First-principles data

We ran HSE06+D3(BJ) on TaMo2S5Se [P3m1, no. 156] and found that its calculated band gap is 0.0 eV.
When Y2Se3 [R-3m, no. 166] is calculated with optPBE-vdW, the calculated smallest direct gap is 2.334 eV.
We ran DFT-PBEsol on NbInSn [Cmcm, no. 63] (at the lattice parameters of ZrInSn) and found that its lowest optical phonon at the zone centre (negative if imaginary) is 54.19 cm⁻¹.
When K2I3Cl [P-1, no. 2] is calculated with PET-OMAD-S (machine-learned potential), the bulk modulus is 9 GPa.
We ran DFT-r2SCAN on SrMgC4 [Cmmm, no. 65] and found that its mean electron mass is 0.50 electron masses.
When RbKNaP [P63mc, no. 186] is calculated with PET-OMAD-S (machine-learned potential), the volume is 32 Å³ per atom.
When NiPt5Fe2 [I4/mmm, no. 139] is calculated with DFT-r2SCAN, the energy of formation is -0.3 eV per atom.
We ran DFT-PBEsol on CsNaS [P63/mmc, no. 194] and found that its elastic constant C33 is 25.03 GPa, its elastic constant C44 is 13.44 GPa, its Poisson's ratio (Hill average) is 0.247, its longitudinal speed of sound in a polycrystal is 3.405 km/s, its transverse speed of sound in a polycrystal is 1.973 km/s and its elastic Debye temperature is 206.9 K.
We ran DFT-r2SCAN on Hf3NbC4 [Cmmm, no. 65] and found that its volume is 12 Å³ per atom.
When CoNi5 [Cmmm, no. 65] (at the lattice parameters of CoCu5) is calculated with vdW-DF-cx, the net moment is 0.8 μB per atom.
When ZnTl2SiP4 [I-42m, no. 121] is calculated with DFT-PBEsol, the elastic constant C13 is 55.20 GPa, the elastic constant C33 is 100.3 GPa, the elastic constant C44 is 48.14 GPa, the Poisson's ratio (Hill average) is 0.282, the longitudinal speed of sound in a polycrystal is 4.525 km/s and the transverse speed of sound in a polycrystal is 2.494 km/s.
We ran DFT-HSE06 on CuBi2F8 [C2/m, no. 12] and found that its density is 6.604 g/cm³, its mean distance to the nearest neighbour is 2.085 Å, its lattice constant a is 9.772 Å, its lattice constant b is 7.331 Å, its lattice constant c is 4.702 Å and its β of the conventional cell is 108.9 °.
We ran DFT-r2SCAN on MoW3 [Immm] (-1% biaxial strain in the (010) plane) and found that its density of states within about 0.2 eV of the Fermi level is 0.441 states/eV per atom, its mean Fermi velocity is 7.687 10⁵ m/s, its energy relative to the unstrained cell is 5.758 meV/atom and its mean in-plane stress, positive in tension is -5.845 GPa.
When Cd4SeO3 [P-43m] is calculated with PBEsol+D3, the volume is 18 Å³ per atom.
We ran PBEsol+D3(BJ) on wurtzite BP (+1.5% isotropic strain within the (10-10) plane) and found that its calculated smallest direct gap is 2.586 eV. As measured, BP (F-43m) has a smallest direct gap of 4.25 eV (film, photo- and electroreflectance).
We ran r2SCAN+rVV10 on HfMoTi2S8 [P3m1, no. 156] and found that its energy of formation is -1.4 eV per atom.
We ran DFT-HSE06 on wurtzite MgTe (+3% (0001) biaxial strain, out-of-plane dimension fixed) and found that its calculated band gap is 2.9 eV. In experiments on unstrained MgTe (β, wurtzite, P63mc), the band gap is 3.49 eV (direct).
When Rb3AuC4N4 [R3c, no. 161] is calculated with DFT-PBEsol, the mean electronic relative permittivity is 2.661, the long-wavelength refractive index (mean over directions) is 1.631 and the birefringence (extraordinary less ordinary index) is -0.005.
We ran DFT-r2SCAN on SrZn3Al4 [P4/mmm] and found that its energy of formation is -0.2 eV per atom.
When As4Te3 [R-3m, no. 166] (under an applied pressure of 1.5 GPa) is calculated with r2SCAN+D4, the density of states within about 0.2 eV of the Fermi level is 0.096 states/eV per atom.
We ran PET-MAD-S 1.6 (machine-learned potential) on BeZn4Te5 [I-4m2, no. 119] and found that its shear modulus (Hill average) is 26.14 GPa, its Young's modulus (Hill average) is 66.55 GPa, its elastic constant C11 is 88.12 GPa, its elastic constant C12 is 19.31 GPa, its elastic constant C13 is 38.16 GPa and its elastic constant C33 is 71.88 GPa.
When Pb2Si3C3 [Pm, no. 6] is calculated with r2SCAN+SOC, the energy of formation is 0.3 eV per atom.
We ran rVV10 on 4H-GaSe and found that its lowest optical phonon at the zone centre (negative if imaginary) is 12.18 cm⁻¹.
We ran SOGGA on KNaAsH [P3m1, no. 156] (remark: doubtful) and found that its mean electronic relative permittivity is 5.740 and its long-wavelength refractive index (mean over directions) is 2.396.